Computed values

GaSe, neutral Ga vacancy (VGa) in a sheet, 36-atom cell / DFT (LDA) / workfunction 5.69 eV
NbSTe (R3m, #160), atomically thin sheet, 3 layers / DFT-PBE (remark: doubtful) / workfunction 4.99 eV
TaMoC2 (P-6m2, #187), (11-20) facet, 4.4 Å film / DFT-PBEsol / workfunction 4.27 eV
B11 TiCu, (001) facet, 5.8 Å film / DFT (LDA) / workfunction 4.33 eV
WMo (Cmmm, #65), (100) facet, 11.1 Å film / DFT-PBE / workfunction 4.01 eV
Zr2TeSe3, atomically thin sheet / RPBE / workfunction 4.92 eV
HfTiS2Se2, sheet, under -1.6% of biaxial strain in its plane / DFT (LDA) / workfunction 5.63 eV
Sn3SiS8, Bi-on-Sn substitution (BiSn) (site 2 of 2) in a sheet, 1 in 6 / DFT-PBEsol / workfunction 6.30 eV
rock-salt HfN (Fm-3m, #225), (001) facet, 4.5 Å film / DFT-PBE / workfunction 2.77 eV; vs measured: HfN (Fm-3m): work function = 3.7 eV
NbMo (P2/m), (100) surface, 6.5 Å film / DFT-PBEsol / workfunction 3.83 eV
Ni3Fe, slab model of the (111) surface, about 8 Å thick, with Pd for the outermost Ni / DFT (r2SCAN) / workfunction 5.08 eV
cubic BAs (F-43m, #216), (110) facet, 5.1 Å film / DFT-PBE / workfunction 5.49 eV
PtNiSi2 (Pmc21, #26), (010) facet, 17.6 Å film / DFT-PBEsol / workfunction 4.62 eV
Ti2AlN MAX phase, (11-20) facet, 7.4 Å film / DFT-PBEsol / workfunction 3.38 eV
CaF2-type CoSi2, (111) facet, 18.4 Å film / AM05 / workfunction 5.02 eV; vs measured: CoSi2 (Fm-3m): work function = 4.77 eV (photoemission in ultrahigh vacuum)
MnFeTe2 (P-3m1, #164), (10-10) facet, 7.0 Å film / DFT-PBEsol / workfunction 4.51 eV
LiSc2Pt (Fm-3m, #225), (110) facet, 9.2 Å film / r²SCAN+rVV10 / workfunction 3.85 eV
NbReGe4 (C2/m, #12), (100) facet, 16.5 Å film / DFT-PBEsol / workfunction 4.87 eV
Li9Al4 (P-1, #2), (100) facet, 13.0 Å film / PBE+D3(BJ) / workfunction 3.68 eV
WC-type VN (P-6m2), (11-20) surface, 5.4 Å film / DFT-PBEsol / workfunction 4.14 eV; vs measured: VN (Fm-3m): work function = 2.75 eV (thermionic emission)
GeSiCSn (P3m1, #156), (11-20) facet, 5.6 Å film / AM05 / workfunction 4.80 eV
HfZrC2 (P4/nmm, #129), (100) facet, 9.8 Å film / DFT-PBEsol / workfunction 3.46 eV
MoSeTe, Br-on-Te substitution (BrTe) (site 1 of 2) in a sheet, 8.33% Br / DFT-PBEsol (remark: doubtful) / workfunction 4.73 eV
NaPtInPb (F-43m, #216), (110) facet, 9.7 Å film / DFT-PBEsol / workfunction 3.09 eV
La2AuZn (P4/mmm, #123), (110) facet, 8.0 Å film / DFT-PBE / workfunction 3.08 eV
BaZn2As2, slab model of the (101) surface, about 8 Å thick (on the ordered crystal's own axes), with Bi for the outermost As / hybrid DFT (HSE06) (remark: doubtful: the step to a band edge, which was taken from another method's bands, may not hold here) / workfunction 3.60 eV
TiCoSi4 (Amm2, #38), (010) facet, 6.9 Å film / DFT-PBEsol / workfunction 4.59 eV
Mn2SbBi (P-6m2), (11-20) surface, 8.4 Å film / WC / workfunction 4.20 eV
AuBe (P213), (001) surface, 9.3 Å film / AM05 / workfunction 4.92 eV
NbWSi4 (P21/m), (010) surface, 4.6 Å film / DFT-PBE / workfunction 4.39 eV
SrAg2AlSb (I4mm, #107), (100) facet, 8.9 Å film / PBE+D3(BJ) / workfunction 3.47 eV
Ni4As3Bi (Imm2), (100) surface, 3.7 Å film / DFT (r2SCAN) / workfunction 4.59 eV